DFT results

AM05 run on rhombohedral In2SiO in R-3m, no. 166 finished: V/N = 18.8 Å³ per atom
DFT-r2SCAN run on rhombohedral BiAlF6 in R-3, no. 148, at 12 GPa finished: V/N = 11.2 Å³ per atom
PET-OMAD-S (machine-learned potential) run on LuWN3 in P21/m finished: V/N = 14.2 Å³ per atom
PET-OMat-S (machine-learned potential) run on orthorhombic TaCoCuAl in Pmm2, no. 25 finished: V/N = 13.8 Å³ per atom
BEEF-vdW run on hexagonal BaCaOS in P63mc, no. 186 finished: V/N = 26.7 Å³ per atom
rev-vdW-DF2 run on monoclinic La2YF3Br6 in C2/m, no. 12 finished: V/N = 30.3 Å³ per atom
r2SCAN+SOC run on rhombohedral ordered InP0.25Sb0.75 in R3m, no. 160, -1.5% biaxial strain in the (0001) plane finished: V/N = 32.1 Å³ per atom
DFT-r2SCAN run on orthorhombic In3AlAs2Sb2 in Fmm2, no. 42 finished: V/N = 30.2 Å³ per atom
r2SCAN+D3(BJ) run on cubic NbO in Pm-3m, no. 221, +2% biaxial strain in the (110) plane finished: V/N = 12.7 Å³ per atom; vs lab value: unstrained NbO (Pm-3m): volume = 12.44 Å³/atom (diffraction)
PET-OMat-S (machine-learned potential) run on orthorhombic ordered Zn0.5Cd0.5Se in Pmc21, no. 26 finished: V/N = 26.6 Å³ per atom
Tersoff (force field) run on orthorhombic SiC in Pnnm, no. 58, at 6 GPa finished: V/N = 10.2 Å³ per atom; vs lab value: SiC (R3m) at ambient pressure: volume = 10.33 Å³/atom (diffraction)
DFT-r2SCAN run on cubic Li3As in Pm-3n, no. 223 finished: V/N = 14.6 Å³ per atom; vs lab value: Li3As (P63/mmc): volume = 16.27 Å³/atom (diffraction)
DFT-PBEsol run on rhombohedral CaCdO2 in R-3m, no. 166 finished: V/N = 13.1 Å³ per atom
DFT-HSE06 run on rhombohedral Y2VIr3 in R-3m, no. 166 finished: V/N = 17.6 Å³ per atom
SevenNet-0 (machine-learned potential) run on hexagonal BaCdOSe in P63mc, no. 186, -0.75% biaxial strain in the (0001) plane finished: V/N = 26.4 Å³ per atom
SevenNet-l3i5 (machine-learned potential) run on orthorhombic ordered Sn0.25Si0.75 in Cmcm, no. 63, -0.75% biaxial strain in the (100) plane finished: V/N = 23.5 Å³ per atom
MACE-MPA-0 (machine-learned potential) run on orthorhombic Cs4KClI4 in Immm, no. 71 finished: V/N = 53.5 Å³ per atom
DFT (LDA) run on Y4AgZn in P4/mmm finished: V/N = 24.5 Å³ per atom
PET-OMat-S+D3(BJ) (machine-learned potential) run on Lu2H2ClI3 in P3m1 finished: V/N = 22.9 Å³ per atom
PET-OMat-S (machine-learned potential) run on cubic MnCu2Ga in Fm-3m, no. 225 finished: V/N = 13.1 Å³ per atom
LDA+SOC run on tetragonal FrCdI2Cl in P4/mmm, no. 123 finished: V/N = 35.1 Å³ per atom
SCAN+rVV10 run on Ti3TaIn2 in P4/mmm, at 7.5 GPa finished: V/N = 17.2 Å³ per atom
DFT-PBEsol run on TiCuAu in I4mm finished: V/N = 14.7 Å³ per atom
DFT-PBEsol run on tetragonal AuHg2AlS4 in I-42m, no. 121 finished: V/N = 22.8 Å³ per atom